At the r2SCAN meta-GGA level, PdPt3Si4 (space group P-1) (-3% uniaxial strain along [100]) shows a unit cell dimension a of 6.445 Å, a b-axis lattice constant of 6.689 Å, a unit-cell parameter c of 7.009 Å, a mass per unit volume of 11.25 g cm⁻³, a mean nearest-neighbor separation of 2.412 Å and a minimum distance from Pt to its nearest neighbors of 2.398 Å.
At the r2SCAN meta-GGA level, Ga4Al2N5P (space group Cm) shows a unit cell dimension a of 12.14 Å, a b-axis lattice constant of 3.273 Å, a unit-cell parameter c of 7.769 Å, a mass per unit volume of 4.834 g cm⁻³, a mean nearest-neighbor separation of 1.961 Å and a lattice angle β of the conventional cell of 105.1 degrees.
According to r2SCAN meta-GGA, Ba2CoAuN (space group P4/mmm, no. 123) ((001) plane strained biaxially by -1%) has a unit cell dimension a of 5.689 Å, a unit-cell parameter c of 3.546 Å, a mass per unit volume of 7.879 g cm⁻³, a mean nearest-neighbor separation of 2.517 Å, a minimum distance from N to its nearest neighbors of 1.773 Å and a longest N bond length in the first coordination shell of 1.773 Å.
According to r2SCAN meta-GGA, CaPb2Hf3O9 (space group Cmmm, no. 65) (under an applied pressure of 1.5 GPa) has a unit cell dimension a of 5.797 Å, a b-axis lattice constant of 17.35 Å, a unit-cell parameter c of 4.082 Å, a mass per unit volume of 9.175 g cm⁻³, a mean nearest-neighbor separation of 2.178 Å and a minimum distance from Hf to its nearest neighbors of 2.034 Å.
According to r2SCAN+rVV10, Sc2SeTe2 (space group R3m, no. 160) ((0001) plane strained biaxially by +2.4%) has a unit cell dimension a of 4.127 Å, a unit-cell parameter c of 58.77 Å, a mass per unit volume of 4.875 g cm⁻³, a mean nearest-neighbor separation of 2.832 Å, a minimum distance from Se to its nearest neighbors of 2.653 Å and a longest Se bond length in the first coordination shell of 2.915 Å.
According to r2SCAN meta-GGA, WMo2Ni2 (space group I4mm, no. 107) has a unit cell dimension a of 3.128 Å, a unit-cell parameter c of 13.94 Å, a mass per unit volume of 12.01 g cm⁻³, a mean nearest-neighbor separation of 2.560 Å, a minimum distance from Ni to its nearest neighbors of 2.520 Å and a longest Ni bond length in the first coordination shell of 3.128 Å.
At the r2SCAN meta-GGA level, ZrTa6C7 (space group C2/m, no. 12) ((001) plane strained biaxially by +3%) shows a unit cell dimension a of 14.28 Å, a b-axis lattice constant of 3.274 Å, a unit-cell parameter c of 7.698 Å, a mass per unit volume of 12.61 g cm⁻³, a mean nearest-neighbor separation of 2.253 Å and a minimum distance from Zr to its nearest neighbors of 2.316 Å.
At the HSE06 hybrid DFT level, Ba4Zr3S10 (space group I4/mmm) (+1.5% uniaxial strain along [110]) shows a unit cell dimension a of 5.032 Å, a unit-cell parameter c of 35.52 Å, a mass per unit volume of 4.224 g cm⁻³, a mean nearest-neighbor separation of 2.688 Å, a minimum distance from S to its nearest neighbors of 2.479 Å and a longest S bond length in the first coordination shell of 2.583 Å.
At the r2SCAN meta-GGA level, Ag2HgSnSe4 (space group Pmn21) shows a unit cell dimension a of 8.472 Å, a b-axis lattice constant of 7.498 Å, a unit-cell parameter c of 7.103 Å, a mass per unit volume of 6.263 g cm⁻³ and a mean nearest-neighbor separation of 2.589 Å. In experiments on it, a = 8.461, b = 7.34, c = 6.99 Å (diffraction, on the paper's own axes) and the density is 6.523 g/cm³ (orthorhombic, calculated from X-ray data).
According to r2SCAN+D3(BJ), Pd5SnTe2 (space group I4/mmm, no. 139) ((001) plane strained biaxially by -1%) has a unit cell dimension a of 3.972 Å, a unit-cell parameter c of 19.68 Å, a mass per unit volume of 9.689 g cm⁻³, a mean nearest-neighbor separation of 2.683 Å, a minimum distance from Sn to its nearest neighbors of 2.809 Å and a longest Sn bond length in the first coordination shell of 2.819 Å.
According to r2SCAN meta-GGA, Ta2WMoN4 (space group P3m1, no. 156) (under an applied pressure of 2 GPa) has a unit cell dimension a of 2.878 Å, a unit-cell parameter c of 11.60 Å, a mass per unit volume of 13.92 g cm⁻³, a mean nearest-neighbor separation of 2.175 Å, a minimum distance from Mo to its nearest neighbors of 2.189 Å and a longest Mo bond length in the first coordination shell of 2.274 Å.
According to HSE06 hybrid DFT, NaBrF2 (space group R-3m, no. 166) ((0001) plane strained biaxially by -3.6%) has a unit cell dimension a of 3.651 Å, a unit-cell parameter c of 18.21 Å, a mass per unit volume of 3.338 g cm⁻³, a mean nearest-neighbor separation of 2.073 Å, a minimum distance from Na to its nearest neighbors of 2.359 Å and a longest Na bond length in the first coordination shell of 2.359 Å.
At the r2SCAN meta-GGA level, Ta5W4Mo (space group P4/mmm, no. 123) (uniaxial strain ε = +3% along [110]) shows a unit cell dimension a of 3.251 Å, a unit-cell parameter c of 16.01 Å, a mass per unit volume of 17.06 g cm⁻³, a mean nearest-neighbor separation of 2.758 Å, a minimum distance from W to its nearest neighbors of 2.759 Å and a longest W bond length in the first coordination shell of 2.846 Å.
At the r2SCAN meta-GGA level, Sr2RuCuZn6 (space group C2/m, no. 12) ((001) plane strained biaxially by +1%) shows a unit cell dimension a of 11.23 Å, a b-axis lattice constant of 6.507 Å, a unit-cell parameter c of 6.780 Å, a mass per unit volume of 5.877 g cm⁻³, a mean nearest-neighbor separation of 2.562 Å and a minimum distance from Sr to its nearest neighbors of 3.346 Å.
According to r2SCAN meta-GGA, WMoIrCu (space group Pmm2, no. 25) (under an applied pressure of 5 GPa) has a unit cell dimension a of 2.714 Å, a b-axis lattice constant of 4.351 Å, a unit-cell parameter c of 4.781 Å, a mass per unit volume of 15.75 g cm⁻³, a mean nearest-neighbor separation of 2.677 Å and a minimum distance from Ir to its nearest neighbors of 2.663 Å.
According to r2SCAN meta-GGA, TaMo2Si2C5 (space group P3m1, no. 156) has a unit cell dimension a of 3.160 Å, a unit-cell parameter c of 13.88 Å, a mass per unit volume of 6.768 g cm⁻³ and a mean nearest-neighbor separation of 1.957 Å.
According to r2SCAN+D3(BJ), TaNO2F6 (space group C2/m, no. 12) (remark: doubtful) has a unit cell dimension a of 8.887 Å, a b-axis lattice constant of 5.996 Å, a unit-cell parameter c of 4.989 Å and a lattice angle β of the conventional cell of 91.69 degrees.
According to HSE06 hybrid DFT, InGa3BP5 (space group R3m) (-1.5% biaxial strain in the (11-20) plane) has a unit cell dimension a of 3.761 Å, a unit-cell parameter c of 46.33 Å, a mass per unit volume of 4.245 g cm⁻³, a mean nearest-neighbor separation of 2.241 Å, a minimum distance from P to its nearest neighbors of 1.939 Å and a longest P bond length in the first coordination shell of 2.497 Å.
According to HSE06+D3, Se2S (space group P21) (-3.6% biaxial strain in the (001) plane) has a unit cell dimension a of 4.220 Å, a b-axis lattice constant of 8.375 Å, a unit-cell parameter c of 4.718 Å, a mass per unit volume of 3.784 g cm⁻³, a mean nearest-neighbor separation of 2.202 Å and a minimum distance from Se to its nearest neighbors of 2.200 Å.
According to HSE06 hybrid DFT, Li4CuCl5 (space group R3m, no. 160) has a unit cell dimension a of 3.871 Å, a unit-cell parameter c of 47.28 Å, a mass per unit volume of 2.180 g cm⁻³ and a mean nearest-neighbor separation of 2.365 Å.
At the r2SCAN meta-GGA level, HfSc2PdCu2Zn3 (space group Amm2, no. 38) ((001) plane strained biaxially by +1.5%) shows a unit cell dimension a of 3.452 Å, a b-axis lattice constant of 12.41 Å, a unit-cell parameter c of 6.941 Å, a mass per unit volume of 7.795 g cm⁻³, a mean nearest-neighbor separation of 2.615 Å and a minimum distance from Sc to its nearest neighbors of 2.757 Å.
According to HSE06 hybrid DFT, Pb3MgS4 (space group P4/mmm, no. 123) ((001) plane strained biaxially by +1%) has a unit cell dimension a of 4.177 Å, a unit-cell parameter c of 11.54 Å, a mass per unit volume of 6.383 g cm⁻³, a mean nearest-neighbor separation of 2.730 Å, a minimum distance from Mg to its nearest neighbors of 2.569 Å and a longest Mg bond length in the first coordination shell of 2.954 Å.
At the r2SCAN meta-GGA level, RuNi4Al5 (space group P4/mmm, no. 123) shows a unit cell dimension a of 2.927 Å, a unit-cell parameter c of 14.10 Å, a mass per unit volume of 6.469 g cm⁻³, a mean nearest-neighbor separation of 2.499 Å, a minimum distance from Ni to its nearest neighbors of 2.485 Å and a longest Ni bond length in the first coordination shell of 2.927 Å.
At the r2SCAN meta-GGA level, Ba3Mg6Pt3Ag2Au (space group Fmm2, no. 42) ((010) plane strained biaxially by +1.5%) shows a unit cell dimension a of 6.377 Å, a b-axis lattice constant of 18.62 Å, a unit-cell parameter c of 12.48 Å, a mass per unit volume of 6.973 g cm⁻³, a mean nearest-neighbor separation of 2.868 Å and a minimum distance from Au to its nearest neighbors of 2.829 Å.